Simulation summary

* Ga2AlSb3 (space group P3m1): PBEsol+D3(BJ) bulk modulus B_0 57 GPa
* rhombohedral barium titanium oxide: PBE bulk modulus B_0 95 GPa; vs experimental value: bulk modulus 124 GPa (rhombohedral perovskite, 175 K, high-pressure neutron powder diffraction)
* cubic Y2O3 (space group Ia-3): PBE bulk modulus B_0 138 GPa; vs experimental value: bulk modulus 146 GPa (powder, equation of state)
* rock-salt NbC (space group Fm-3m): PBE+SOC bulk modulus B_0 302 GPa; vs experimental value: bulk modulus 281 GPa (powder, synchrotron X-ray diffraction in a diamond anvil cell to 38 GPa)
* cubic ordered Zr0.75Ti0.25N (space group Pm-3m): r2SCAN bulk modulus B_0 267 GPa
* hexagonal ordered In0.5Ga0.5S (space group P-6m2), keeping the InGaSe2 lattice: MACE-MPA-0+D3(BJ) (machine-learned potential) bulk modulus B_0 15 GPa
* cubic ZrSnO3 (space group Pm-3m): LDA bulk modulus B_0 181 GPa
* rhombohedral Cd6Se5Te (space group R3): PET-OMAD-S (machine-learned potential) bulk modulus B_0 48 GPa
* rhombohedral Cu2AgCo2 (space group R-3m): EAM (force field) bulk modulus B_0 129 GPa
* rhombohedral Bi4Te2Se (space group R-3m): GFN1-xTB (tight binding) bulk modulus B_0 76 GPa
* monoclinic Pt3CoGeSi3 (space group Pm): PET-OMat-S (machine-learned potential) bulk modulus B_0 167 GPa
* orthorhombic AgLiH2 (space group Pmn21): PET-MAD-S 1.6+D3(BJ) (machine-learned potential) bulk modulus B_0 43 GPa
* orthorhombic VZrHf2 (space group Imm2): PET-OMat-S (machine-learned potential) bulk modulus B_0 97 GPa
* orthorhombic ordered Ga0.5Al0.5BN2 (space group Amm2): SevenNet-l3i5+D3(BJ) (machine-learned potential) bulk modulus B_0 257 GPa
* monoclinic HgZn5STe5 (space group Cm): PET-OMat-S (machine-learned potential) bulk modulus B_0 43 GPa
* half-Heusler NiScSb: rev-vdW-DF2 bulk modulus B_0 108 GPa